Calculated properties

formula; symmetry; system; theory; lowest direct E_g^QP (G0W0 from r2SCAN) [eV]; lowest direct bandgap relative to the fundamental bandgap (one-shot GW from r2SCAN) [eV]; experiment
Cs2P3; Fmmm; start: r²SCAN; G₀W₀@r²SCAN; 2.05; 0.00; -
wurtzite ZnTe; -; start: r²SCAN; G₀W₀@r²SCAN; 2.63; 0.00; ZnTe (P63mc): band gap 2.3 eV (nanostructure, micro-photoluminescence of single nanowires at room temperature)
SiH2; Pnma; start: r²SCAN; G₀W₀@r²SCAN; 4.81; 0.05; -
Sr5Au2O8; I4/mmm; start: r²SCAN; G₀W₀@r²SCAN; 3.39; 0.00; -
double perovskite Ba2ScTaO6; Fm-3m; -; G₀W₀@r²SCAN; 5.21; 0.00; band gap 4.66 eV (powder, diffuse reflectance)
Cs2KAsO4; Imm2; -; G₀W₀@r²SCAN; 5.77; 0.00; -
defect chalcopyrite HgGa2S4; I-4; start: r²SCAN; G₀W₀@r²SCAN; 3.04; 0.00; smallest direct gap 2.84 eV (thiogallate, 300 K, optical)
NaSrAsTe3; P1; -; G₀W₀@r²SCAN; 2.41; 0.22; -
RbAlTiO4; P21; -; G₀W₀@r²SCAN; 7.02; 0.00; -
RbTaO2(OH)2; Pnma; -; G₀W₀@r²SCAN; 5.34; 0.16; -
RbKNa2Br4; R-3m; start: r²SCAN; G₀W₀@r²SCAN; 7.22; 0.00; -
KBr2(ClO2); C2; -; G₀W₀@r²SCAN; 2.87; 0.01; -
thortveitite-type Sc2Ge2O7; -; -; G₀W₀@r²SCAN; 7.11; 0.00; -
CaYPS; P4/mmm; -; G₀W₀@r²SCAN; 0.69; 0.00; -
LaN; R3m; -; G₀W₀@r²SCAN; 1.62; 0.00; -
RbVCl6; R-3; start: r²SCAN; G₀W₀@r²SCAN; 2.19; 0.04; -
Cs2SiH2Cl4; I4/mmm; start: r²SCAN; G₀W₀@r²SCAN; 7.55; 0.08; -
CsGeI3; R3m; -; G₀W₀@r²SCAN; 1.43; 0.00; band gap 1.6 eV
CdGa2Te4; I-42m; -; G₀W₀@r²SCAN; 1.49; 0.00; -
GaRhO3; P63/mmc; -; G₀W₀@r²SCAN; 3.05; 0.02; -
KRhO2; R-3m; -; G₀W₀@r²SCAN; 3.22; 0.23; -
cubic double perovskite Sr2AlTaO6; -; -; G₀W₀@r²SCAN; 5.98; 0.00; -
Sc3AsO6; P-3; -; G₀W₀@r²SCAN; 6.21; 0.24; -
CsSn(CO3)F; Cm; -; G₀W₀@r²SCAN; 6.54; 0.66; -